| Formula | Space group | System | Method | Remark | Result | experiment |
|---|---|---|---|---|---|---|
| EuIr3Ge7 | R-3c | - | PBE+U | - | maximum spin magnetic moment on a single atom 6.670 μ_B | - |
| Ni4GeSi3 | Pm | - | PBEsol | - | DOS near EF (about ±0.2 eV) 0.276 states/eV per atom; Hill shear modulus 83.76 GPa; Hill Young's modulus EH 216.8 GPa | - |
| ordered Cd0.4Zn0.6Se0.4Te0.6 | R3m | - | r2SCAN | - | volume 28.7 A^3/atom | - |
| ordered PbHf0.5Zr0.5O3 | I4mm | -1% biaxial strain in the (110) plane | PBEsol | doubtful | hole conductivity effective mass (directional harmonic mean) 0.534 m₀ | - |
| wurtzite Si0.5Ge0.5 | P6_3mc | - | r2SCAN | - | calculated minimum vertical band gap 0.768 eV | - |
| Hf6S10TeSe | - | 2D form, +1% biaxial strain in its plane | HSE06 | - | E_vac − E_CBM 4.76 eV | - |
| hexagonal chromium disilicide | - | - | SevenNet-0 (machine-learned potential) | - | volume 11.9 A^3/atom | volume = 12.02 Å³/atom (diffraction) |
| PtSSe | - | 2D form, +2% biaxial strain in its plane | LDA | - | E_vac − E_CBM 4.74 eV | - |
| GeScGaS4 | R3m | - | LDA | - | formation energy -1.08 eV atom⁻¹ | - |
| fcc platinum | - | +1.2% biaxial strain in the (111) plane | LDA | - | volume 15.0 A^3/atom | unstrained Pt (Fm-3m): volume = 15.08 Å³/atom (diffraction) |
| PbNbO3 | Pm-3m | on the lattice of CaNbO3 | PBEsol | - | average nearest-neighbor distance 2.152 Å; average Pb-site bond length (12 nearest neighbors) 2.811 Å | - |
| GaAl2N3 | P3m1 | -1% biaxial strain in the (0001) plane | PBE | - | hole conductivity effective mass (directional harmonic mean) 0.699 m₀; energy difference ΔE with respect to the unstrained lattice 3.132 meV atom⁻¹; mean in-plane stress σ∥ (positive = tensile) -4.505 GPa | - |
| MoRu | P-6m2 | -2.4% biaxial strain in the (0001) plane | rev-vdW-DF2 | - | DOS near EF (about ±0.2 eV) 0.789 states/eV per atom; average Fermi velocity 5.862 10⁵ m/s | - |
| WMoS2Se2 | P-6m2 | +1% biaxial strain in the (0001) plane | PBE+D3(BJ) | doubtful | static εr 13.6 | - |
| MgHg5S3Se3 | Pm | - | MACE-MPA-0 (machine-learned potential) | - | volume 28.4 A^3/atom | - |
| ordered Hg0.5Zn0.5Br2 | - | 2D form | PBEsol | - | average in-plane Young's modulus Y2D 20.17 N/m | - |
| tantala (Ta2O5) | Pmmn | - | PBEsol0 | - | calculated minimum vertical band gap 4.788 eV | Ta2O5 (Amm2): band gap = 4.0 eV (powder, diffuse reflectance) |
| ScInAl2O6 | P-3m1 | -2% uniaxial strain along [11-20] | PBEsol | - | energy difference ΔE with respect to the unstrained lattice 3.111 meV atom⁻¹; uniaxial stress σ (positive in tension) -4.561 GPa | - |
| niobium phosphide (NbP) | I4_1md | -1% biaxial strain in the (001) plane | PBE | without LO-TO splitting | ω_max(Γ) 384 cm-1 | unstrained NbP (non-centrosymmetric body-centred tetragonal (NbAs type), I41md): highest zone-centre phonon = 389.2 cm⁻¹ (single crystal, 300 K, polarized micro-Raman) |
| ordered YSc0.75Ga0.25N2 | P2/m | - | r2SCAN | - | calculated minimum vertical band gap 0.647 eV | - |
| zinc tin phosphide (ZnSnP2) | Aem2 | - | SevenNet-0+D3(BJ) (machine-learned potential) | - | volume 22.4 A^3/atom | - |
| RbLiCrO3 | Cmcm | - | PBE+U | - | maximum spin magnetic moment on a single atom 2.120 μ_B | - |
| ZrAuSiAs | P4/nmm | - | PBEsol | - | volume 17.6 A^3/atom | - |
| Hf2TiCN2 | I4mm | - | MACE-MPA-0 (machine-learned potential) | - | Hill shear modulus 176.1 GPa; Hill Young's modulus EH 437.0 GPa; c11 518.4 GPa; c12 175.3 GPa; c13 152.1 GPa; c33 534.0 GPa | - |
| ordered AlP0.5As0.5 | R3m | - | PBEsol | - | volume 21.7 A^3/atom | - |
| PbMg3S2Se2 | Cmmm | - | RPBE | - | electron effective mass 0.21 m₀ | - |
| CrTaTe4 | P-6m2 | - | LDA (VWN) | - | degree of spin polarisation around EF 26.40 %; maximum spin magnetic moment on a single atom 2.139 μ_B | - |
| ordered Sc0.5In0.5N | R-3m | -0.8% biaxial strain in the (0001) plane | PBEsol | - | static εr 40.3 | - |
| vanadium diselenide (VSe2) | - | 2D form, +1.5% uniaxial strain along a shortest lattice vector | PBEsol | doubtful | net spin moment 0.22 μB/atom | - |
| Sc2AlN3 | P-3m1 | +2% uniaxial strain along [1-100] | LDA | - | calculated band gap 0.26 eV | - |
| GdPt2P2 | P4/nmm | - | PBE+U | - | unit-cell edge length a 4.316 Å; lattice constant c 9.410 Å | - |
| ordered Mg0.25Cd0.25Zn0.5O | Amm2 | +2.4% biaxial strain in the (001) plane | PBEsol+D3 | - | electron effective mass 0.18 m₀ | - |